crystal; symmetry; method; result; expt.
SOF2; Pmn21; HSE06 hybrid DFT; calculated least direct gap 7.13 eV; -
MgGaON; Pca21; HSE06 hybrid DFT; "calculated least direct gap 3.44 eV; density 4.39 g/cm³; energy above competing phases 121 meV/atom"; -
magnesium polonide; R-3m; HSE06 hybrid DFT; calculated least direct gap 1.03 eV; -
MgCdS2; P3m1; HSE06 hybrid DFT; calculated least direct gap 2.91 eV; -
InSb3O6; P21; HSE06 hybrid DFT; calculated least direct gap 2.76 eV; -
BaZn2Se3; Pmn21; HSE06 hybrid DFT; calculated least direct gap 2.45 eV; -
Be2TeSe; P-4m2; HSEsol; "calculated least direct gap 2.47 eV; density 4.84 g/cm³; energy above competing phases 40 meV/atom"; -
vanadium(V) oxide; C2/m; HSE06 hybrid DFT; calculated least direct gap 3.97 eV; V2O5 (Pmmn): smallest direct gap 2.3 eV (powder, diffuse reflectance)
CaSiN2; I-42d; HSE06 hybrid DFT; calculated least direct gap 5.57 eV; CaSiN2 (Pbca): optical gap 4.5 eV (at an unstated temperature, by diffuse reflectance)
La4O13Si3Yb; P6_3; HSE06 hybrid DFT; calculated least direct gap 2.36 eV; -
Cs3InAs2; P21/c; HSE06 hybrid DFT; calculated least direct gap 1.29 eV; -
Ba6ClNSn2; P2_1/c; HSEsol; "calculated least direct gap 0.79 eV; density 5.04 g/cm³; energy above competing phases -13 meV/atom"; -
ordered AgIn0.5Al0.5Se2; I-4; r2SCAN meta-GGA; calculated least direct gap 1.04 eV; -
Ga2Se5; Pnn2; HSE06 hybrid DFT; "calculated least direct gap 1.92 eV; calculated band gap with spin-orbit coupling 1.90 eV"; -
N2WZn; P3m1; HSE06 hybrid DFT; "calculated least direct gap 1.92 eV; density 11.00 g/cm³; energy above competing phases 8 meV/atom"; -
ordered CdAs0.5P0.5; Pca2_1; HSE06 hybrid DFT; "calculated least direct gap 1.05 eV; density 6.03 g/cm³; energy above competing phases 65 meV/atom"; -
BeBr2I4Rb2Sr; Cmc2_1; HSE06 hybrid DFT; "calculated least direct gap 5.04 eV; calculated band gap with spin-orbit coupling 4.79 eV"; -
Al4AsP3; P63mc; HSE06 hybrid DFT; "calculated least direct gap 2.45 eV; calculated band gap with spin-orbit coupling 2.40 eV"; -
ordered Mg0.4Zn0.6TiO3; R-3; r2SCAN+U; calculated least direct gap 3.52 eV; -
rubidium peroxide; Immm; HSE06 hybrid DFT; "calculated least direct gap 3.47 eV; calculated band gap with spin-orbit coupling 3.39 eV"; -
F8Mo2Zn; P-1; r2SCAN+U; calculated least direct gap 3.91 eV; -
lutetium tungstate; Pbcn; r2SCANh; "calculated least direct gap 6.10 eV; density 5.29 g/cm³; energy above competing phases -8 meV/atom"; -
Si3H4; P21/m; HSE06 hybrid DFT; calculated least direct gap 3.17 eV; -
AlGa2P3; Pmma; HSE06 hybrid DFT; calculated least direct gap 1.14 eV; -